{"compound": "monoclinic hafnium oxide", "space_group": "P2₁/c", "system": "(010)-plane biaxial strain: -1%", "method": "HSE06 hybrid DFT", "calculated energy gap [eV]": 5.70, "experimental value": "unstrained HfO2 (P21/c): band gap 5.9 eV"}
{"compound": "Ti₂Rh₂Co₃Ni", "space_group": "Fmmm", "system": "[001] axis strained uniaxially by +2.4%", "method": "mBEEF", "calculated energy gap [eV]": 0.00}
{"compound": "AgIn₂AsS₂", "space_group": "I-4m2", "method": "SOGGA11-X", "calculated energy gap [eV]": 2.45}
{"compound": "MgAg₄Zn₂Ga", "space_group": "P4/mmm", "method": "r2SCAN+SOC", "calculated energy gap [eV]": 0.00}
{"compound": "M'-lutetium tantalate", "system": "(100)-plane biaxial strain: -1.2%", "method": "r2SCAN+SOC", "calculated energy gap [eV]": 4.50}
{"compound": "LaScN₂", "space_group": "P3m1", "system": "in the YScN₂ lattice", "method": "optB88-vdW", "calculated energy gap [eV]": 0.00}
{"compound": "silver phosphate", "space_group": "I-42m", "method": "TASK", "calculated energy gap [eV]": 1.18}
{"compound": "Li₂TlGaS₄", "space_group": "I-4", "system": "in the Li₂TlGaSe₄ lattice", "method": "evGW0@r2SCAN", "calculated energy gap [eV]": 3.05}
{"compound": "Li₂Ba₂ZrS₅", "space_group": "C2/m", "system": "+1% (001) biaxial strain, out-of-plane dimension fixed", "method": "r2SCAN meta-GGA", "calculated energy gap [eV]": 1.39}
{"compound": "delafossite copper indium oxide", "space_group": "R-3m", "system": "[0001] axis strained uniaxially by +0.5%", "method": "r2SCAN-L", "calculated energy gap [eV]": 0.51}
{"compound": "B₃P₂Sb", "space_group": "Imm2", "system": "4 GPa", "method": "DFT (PBEsol)", "calculated energy gap [eV]": 0.43}
{"compound": "TlScF₆", "space_group": "R-3", "system": "10 GPa", "method": "HSE06 hybrid DFT", "calculated energy gap [eV]": 6.21}